First-principles data

PBE predicts that La$_3$TiAl$_2$O$_9$ (P4/mmm, tetragonal) (under uniaxial strain of +2% in the [110] direction) has a lattice constant a of 3.895 Å, a length of lattice vector c of 11.53 Å, a theoretical density of 6.293 g/cc, an average nearest-neighbor distance of 2.074 Å, a smallest first-neighbour distance of lanthanum of 2.707 Å and a longest La–X distance (X = first-shell neighbor) of 2.788 Å.

PBE+U predicts that Pb2CrGaO5 (Ima2) has a lattice constant a of 15.00 Å, a b-axis length of 5.928 Å and a length of lattice vector c of 5.747 Å.

PBE predicts that SrMgOS (R3m) (at 16 GPa) has a lattice constant a of 3.499 Å, a length of lattice vector c of 17.33 Å, a theoretical density of 4.337 g/cc, an average nearest-neighbor distance of 2.377 Å, a smallest first-neighbour distance of strontium of 2.433 Å and a longest Sr–X distance (X = first-shell neighbor) of 2.433 Å.

PBEsol gives Ni3Cu4 (I4/mmm) a lattice constant a of 2.487 Å, a length of lattice vector c of 24.64 Å, a theoretical density of 9.381 g/cc and an average nearest-neighbor distance of 2.464 Å.

r2SCAN gives Ti$_5$NbC$_3$N$_3$ (Cm, monoclinic) (under uniaxial strain of -0.8% in the [100] direction) a lattice constant a of 10.05 Å, a b-axis length of 3.055 Å, a length of lattice vector c of 8.644 Å, a theoretical density of 5.671 g/cc, an average nearest-neighbor distance of 2.114 Å and a smallest first-neighbour distance of carbon of 2.065 Å.

rev-vdW-DF2 predicts that Bi2SbGaTe6 (Cm) (-1.5% biaxial strain in the (100) plane) has a lattice constant a of 20.87 Å, a b-axis length of 4.223 Å, a length of lattice vector c of 7.377 Å, a theoretical density of 7.099 g/cc, an average nearest-neighbor distance of 2.944 Å and a smallest first-neighbour distance of antimony of 2.952 Å.

In experiments on unstrained ZrTiO4 (orthorhombic, Pbcn), the density is 5.15 g/cm³ (theoretical density from unit cell). PBE gives ZrTiO4 (Cmmm) (-2.4% biaxial strain in the (100) plane) a lattice constant a of 6.783 Å, a b-axis length of 6.617 Å, a length of lattice vector c of 3.058 Å, a theoretical density of 4.915 g/cc, an average nearest-neighbor distance of 1.990 Å and a smallest first-neighbour distance of oxygen of 1.965 Å.

PBE gives GaAlN$_2$ (P3m1, trigonal) (under uniaxial strain of -1% in the [1-100] direction) a lattice constant a of 3.151 Å, a length of lattice vector c of 10.29 Å, a theoretical density of 4.649 g/cc, an average nearest-neighbor distance of 1.921 Å, a smallest first-neighbour distance of aluminum of 1.907 Å and a longest Al–X distance (X = first-shell neighbor) of 1.921 Å.

PBE+D3(BJ) predicts that BiTaC$_2$ (P3m1, trigonal) has a lattice constant a of 3.588 Å, a length of lattice vector c of 18.68 Å, a theoretical density of 9.900 g/cc and an average nearest-neighbor distance of 2.171 Å.

Experimentally, unstrained ScNi5 (P6/mmm) has a = 4.69, c = 3.887 Å (diffraction). PBE gives ScNi$_5$ (P6/mmm, hexagonal) (under uniaxial strain of -2.4% in the [0001] direction) a lattice constant a of 4.776 Å, a length of lattice vector c of 3.869 Å, a theoretical density of 7.351 g/cc, an average nearest-neighbor distance of 2.439 Å, a smallest first-neighbour distance of scandium of 2.758 Å and a longest Sc–X distance (X = first-shell neighbor) of 3.073 Å.

As measured, SnO (tetragonal, P4/nmm) has a density of 6.446 g/cm³ (273 K). PBE+D3(BJ) predicts that SnO (Pmn2$_1$, orthorhombic) has a lattice constant a of 3.351 Å, a b-axis length of 5.723 Å, a length of lattice vector c of 3.867 Å, a theoretical density of 6.032 g/cc, an average nearest-neighbor distance of 2.153 Å and a smallest first-neighbour distance of oxygen of 2.153 Å.

PBE predicts that In$_2$Ga$_2$AlSb$_5$ (R3m, rhombohedral) (+0.75% equibiaxial strain in (0001)) has a lattice constant a of 4.553 Å, a length of lattice vector c of 55.12 Å, a theoretical density of 5.058 g/cc, an average nearest-neighbor distance of 2.744 Å, a smallest first-neighbour distance of gallium of 2.692 Å and a longest Ga–X distance (X = first-shell neighbor) of 2.756 Å.